{"formula": "GdAl", "sg": "Pbcm, no. 57", "case": "(111) surface plane", "xc": "r2SCAN meta-GGA", "E_surf [J/m2]": 1.17}
{"formula": "Cm2MoO6", "sg": "P2/c, no. 13", "xc": "r2SCAN+U", "density ρ [g/cm3]": 9.45, "energy relative to the most stable decomposition products [meV per atom]": 26}
{"formula": "Ta2VC3", "sg": "C2/m", "xc": "r2SCAN meta-GGA", "volume [Å^3/atom]": 10.5}
{"formula": "SrCa3O2(O2)2", "sg": "P4/nmm", "xc": "r2SCAN+rVV10", "formation enthalpy [eV atom⁻¹]": -2.58}
{"formula": "Ni9CdInSnN3", "sg": "P3m1, no. 156", "case": "(01-11) surface plane, slab: large", "xc": "r2SCAN meta-GGA", "E_ads(H) from r2SCAN [eV]": -0.39}
{"formula": "ZrAl", "sg": "R-3m, no. 166", "xc": "r2SCAN meta-GGA", "volume [Å^3/atom]": 19.1}
{"formula": "BiIn2S4", "sg": "Imma, no. 74", "xc": "HSE06 with spin-orbit coupling", "SOC-induced band gap narrowing (HSE06) [eV]": 0.00}
{"formula": "Rb4CdW2O6F6", "sg": "R-3m, no. 166", "xc": "r2SCAN+rVV10", "formation enthalpy [eV atom⁻¹]": -2.64}
{"formula": "Hf2Ni", "sg": "I4/mcm", "case": "(112) surface, no spin", "xc": "r2SCAN meta-GGA", "WF [eV]": 3.78}
{"formula": "Zn2VF6", "sg": "P42/mnm, no. 136", "xc": "r2SCAN+U", "shear modulus μ [GPa]": 36, "Young's modulus [GPa]": 97}
{"formula": "TiV2W", "sg": "Fm-3m, no. 225", "xc": "r2SCAN meta-GGA", "density ρ [g/cm3]": 9.23, "energy relative to the most stable decomposition products [meV per atom]": 24, "E_coh per atom [eV atom⁻¹]": 5.52, "DOS(EF) [per eV per atom]": 0.93}
{"formula": "CeBiHf6Si8O32", "sg": "I-4, no. 82", "xc": "HSE06 hybrid DFT", "computed energy band gap [eV]": 1.01}
{"formula": "Ta6Os", "sg": "I4/mmm, no. 139", "xc": "r2SCAN meta-GGA", "formation enthalpy [eV atom⁻¹]": -0.18}
{"formula": "Na23In(CN2)12", "sg": "Cm, no. 8", "xc": "r2SCAN meta-GGA", "self-trapped hole (STH) binding energy [eV]": 1.22, "self-trapped hole level depth [eV]": 2.54}
{"formula": "AgRhTe4", "sg": "Cmcm, no. 63", "xc": "r2SCAN+rVV10", "shear modulus μ [GPa]": 16, "Young's modulus [GPa]": 45}
{"formula": "Ca15OsO16", "sg": "P4/mmm, no. 123", "xc": "G0W0 with the Bethe-Salpeter equation (from r2SCAN)", "computed optical bandgap at the G0W0/BSE level [eV]": 2.00, "computed excitonic binding energy entering the optical bandgap [eV]": 1.52}
{"formula": "MnAuBi3", "sg": "P21/m", "xc": "r2SCAN meta-GGA", "volume [Å^3/atom]": 27.3}
{"formula": "InN", "sg": "Pnnm, no. 58", "xc": "r2SCAN meta-GGA", "volume [Å^3/atom]": 15.8, "experiment": "InN (P63mc): volume 15.39 Å³/atom (diffraction)"}
{"formula": "ordered Ge0.3125Si0.6875", "sg": "P1, no. 1", "xc": "derived from HSE06, and from the study of doping limits (r2SCAN, against HSE06's band edges)", "separation of the n-type and p-type Fermi-level pinning energies [eV]": 3.49}
{"formula": "Cu2ZnSnS4", "sg": "I-42m, no. 121", "xc": "HSE06 hybrid DFT", "formation enthalpy [eV atom⁻¹]": -0.59, "experiment": "Cu2ZnSnS4 (I-4): formation enthalpy -467.6 kJ/mol"}
{"formula": "LiGaTe2", "sg": "P-4m2, no. 115", "xc": "r2SCAN+rVV10", "computed energy band gap [eV]": 1.06, "experiment": "LiGaTe2 (chalcopyrite, I-42d): band gap 2.31 eV"}
{"formula": "TiPtAl5", "sg": "P4/mmm, no. 123", "case": "He_{i} center", "xc": "r2SCAN meta-GGA", "change in total magnetic moment of the cell on adding one He atom [Bohr magnetons]": 0.00}
{"formula": "Lu4Ta12O35Se", "sg": "Cm, no. 8", "xc": "r2SCAN meta-GGA", "volume [Å^3/atom]": 12.3}
{"formula": "La7Cu8RhO16", "sg": "P-1, no. 2", "xc": "r2SCAN meta-GGA", "shear modulus μ [GPa]": 25, "Young's modulus [GPa]": 69}
{"formula": "LaMn3Fe4O12", "sg": "Im-3, no. 204", "xc": "r2SCAN+U", "magnetization M [Bohr magnetons per atom]": 0.00}
{"formula": "Mg5Pt6In", "sg": "P4/mmm, no. 123", "case": "(001) surface plane", "xc": "r2SCAN meta-GGA", "remark": "on (001), next to In", "energy barrier for dissociating gaseous H2S on the surface (r²SCAN) [eV]": 0.21, "energy barrier for H2S dissociation from the molecularly adsorbed state (r²SCAN) [eV]": 0.34, "H2S dissociation TS energy (r2SCAN) [eV]": 0.21, "r2SCAN energy of H2S fragments coadsorbed on neighboring sites [eV]": -0.47}
{"formula": "CsMn6Ir4As2", "sg": "I4/mmm, no. 139", "xc": "r2SCAN meta-GGA", "density ρ [g/cm3]": 9.89, "energy relative to the most stable decomposition products [meV per atom]": 17, "E_coh per atom [eV atom⁻¹]": 4.69, "DOS(EF) [per eV per atom]": 0.42}
{"formula": "PbZn6In8Se20", "sg": "I-4, no. 82", "xc": "r2SCAN+rVV10", "shear modulus μ [GPa]": 20, "Young's modulus [GPa]": 51}
{"formula": "Ti9N10", "sg": "R-3m", "xc": "r2SCAN meta-GGA", "density ρ [g/cm3]": 5.26, "E_coh per atom [eV atom⁻¹]": 6.50, "DOS(EF) [per eV per atom]": 0.433}
{"formula": "Ni(NO3)2", "sg": "P3221, no. 154", "case": "(20-21) surface plane", "xc": "r2SCAN+U+rVV10", "E_surf [J/m2]": 0.20}
{"formula": "Sr4Ca4Co5Fe3O24", "sg": "P1, no. 1", "xc": "r2SCAN meta-GGA", "density ρ [g/cm3]": 5.22, "energy relative to the most stable decomposition products [meV per atom]": 53, "E_coh per atom [eV atom⁻¹]": 5.11, "DOS(EF) [per eV per atom]": 0.07}
{"formula": "Li7BiSe2", "sg": "Ibam", "case": "neutral Se vacancy, Se-rich", "xc": "r2SCANh", "formation energy [eV]": 4.89}